Simulation summary

| Formula | Space group | Case | Method | Remark | Result | measured |
|---|---|---|---|---|---|---|
| Ta2CrC3 | Immm, orthorhombic | (001) biaxial strain, ε = -1% | PBE | - | density of electronic states g(E) within roughly 0.2 eV on either side of the Fermi level 0.263 states/eV per atom; spin polarization near the Fermi level 3.68 %; maximum atom-resolved spin moment 2.417 Bohr magnetons | - |
| InAl2As3 | C222, orthorhombic | - | PBEsol | - | cell parameter a 5.811 Å; lattice constant b 17.42 Å; unit-cell edge length c 5.809 Å; ρ 4.446 g/cm³; average nearest-neighbor distance 2.491 Å; shortest bond length from Al to its first coordination sphere 2.464 Å | - |
| FePt2Ni4 | R-3m | - | PBEsol | - | net magnetic moment μ 0.85 μ_B/atom | - |
| Ga2PAs | Ima2, orthorhombic | - | HSE06@PBE | - | calculated VBM–CBM gap 1.86 eV | GaP0.5As0.5 (alloy, F-43m): band gap = 2.05 eV |
| Cd3MgSn2O8 | Pm, monoclinic | (100) biaxial strain, ε = -1% | PBEsol | - | longest Cd–neighbour distance in the first coordination sphere 2.471 Å; out-of-plane strain normal to (100) 0.847 % | - |
| B2NP | P-3m1, trigonal | - | LDA | - | atomic volume 7.5 A^3/atom | - |
| AlB7N8 | P-6m2, hexagonal | - | PBE+D3(BJ) | - | cell parameter a 2.610 Å; unit-cell edge length c 26.88 Å; ρ 2.248 g/cm³; average nearest-neighbor distance 1.507 Å | - |
| NbWTe4 | P-6m2, hexagonal | -3% (0001) biaxial strain, out-of-plane dimension fixed | r2SCAN | - | density of electronic states g(E) within roughly 0.2 eV on either side of the Fermi level 0.611 states/eV per atom | - |
| SnCdSeTe | R3m | - | HSE06@PBE | doubtful: the step to a band edge, which was taken from another method's bands, may not hold here | calculated VBM–CBM gap 0.50 eV | - |
| BeCd4Zn3Te8 | Pm | - | PBE+D3 | doubtful: it includes the strain energy of another functional's geometry | formation energy -0.36 eV per atom | - |
| PbCdSe2 | P-6m2, hexagonal | - | PET-OMat-S (machine-learned potential) | doubtful: it includes the strain energy of another functional's geometry | formation energy -0.36 eV per atom | - |
| Sc3P2 | P4/m, tetragonal | (001) biaxial strain, ε = -0.5% | SevenNet-l3i5 (machine-learned potential) | - | atomic volume 19.0 A^3/atom | - |
| zinc blende SiC | - | (001) biaxial strain, ε = +1% | PW91 | - | calculated minimum vertical band gap 4.519 eV | unstrained SiC (3C, F-43m): smallest direct gap = 6.0 eV (298 K) |
| Ta3Fe2IrC | Fd-3m, cubic | - | PBE | - | net magnetic moment μ 0.00 μ_B/atom | - |
| LiFeS2 | C2/m | -1.5% biaxial strain in the (001) plane | PBEsol | doubtful | density of electronic states g(E) within roughly 0.4 eV on either side of the Fermi level 0.735 states/eV per atom | - |
| HfZrS4 | P-3m1 | - | PBE+D3(BJ) | - | frequency of the lowest Γ-point optical mode (negative values denote imaginary frequencies) 29.60 1/cm; mean clamped-ion dielectric constant 9.588; isotropically averaged refractive index n(λ → ∞) 3.096 | - |
| Cd2InVO6 | C2/m | -2% uniaxial strain along [001] | PBEsol | - | atomic volume 11.6 A^3/atom | - |
| Fe3CoB4 | Pm, monoclinic | - | PET-OMat-S (machine-learned potential) | without LO-TO splitting | ω_max(Γ) 744 1/cm | - |
| α-Cs3Sb2Cl9 | P321 | at 8 GPa | revPBE+D3(BJ) | - | harmonic mean of the directional hole effective masses 0.754 m_e | - |
| Mn3CoNi4 | Cmmm | -1.6% biaxial strain in the (001) plane | PBE | - | maximum atom-resolved spin moment 3.387 Bohr magnetons; half-trace of the in-plane stress tensor (compression negative) -4.752 GPa | - |
| ZrHfC2 | R-3m | on the lattice of ZrTaC2 | r2SCAN | - | average nearest-neighbor distance 2.283 Å; average nearest-neighbor distance at the 6-coordinate Hf site 2.277 Å | - |
| AgLiTa2S6 | Cmmm, orthorhombic | under 4.5 GPa | rev-vdW-DF2 | - | density of electronic states g(E) within roughly 0.2 eV on either side of the Fermi level 0.212 states/eV per atom | - |
| ZrHf2C3 | P-3m1, trigonal | - | PBEsol | - | calculated VBM–CBM gap 0.00 eV | - |
| CdV2P4O14 | P-1 | - | PBE | - | formation energy -2.15 eV per atom | - |
| Ag2TaNbO6 | C2 | on the lattice of Na2TaNbO6 | HSE06@PBE | - | calculated VBM–CBM gap 3.89 eV | - |
| In2BAlN4 | I-4, tetragonal | (001) biaxial strain, ε = +2% | PBE+D4 | - | strain energy per atom 6.328 meV/atom; half-trace of the in-plane stress tensor (compression negative) 4.404 GPa | - |
| IrPdGeSi | Pm, monoclinic | +2.4% (100) biaxial strain, out-of-plane dimension fixed | MACE-MPA-0 (machine-learned potential) | - | strain energy per atom 17.56 meV/atom; half-trace of the in-plane stress tensor (compression negative) 7.034 GPa | - |
| Al3AsSb2 | P-4m2 | - | PBE | - | atomic volume 27.9 A^3/atom | - |
| ω-Ta | - | - | PBE | - | atomic volume 18.6 A^3/atom | Ta (P-421m): volume = 18.44 Å³/atom (295 K, diffraction) |
| YOBiS2 | P4/nmm, tetragonal | - | PBE+D3(BJ) | - | frequency of the lowest Γ-point optical mode (negative values denote imaginary frequencies) 30.90 1/cm | - |
| AgBiF4 | R-3m | - | PBE+D3 | doubtful | harmonic mean of the directional hole effective masses 4.000 m_e | - |
| NaMgHI2 | P2/m | - | SevenNet-0+D3(BJ) (machine-learned potential) | - | atomic volume 24.4 A^3/atom | - |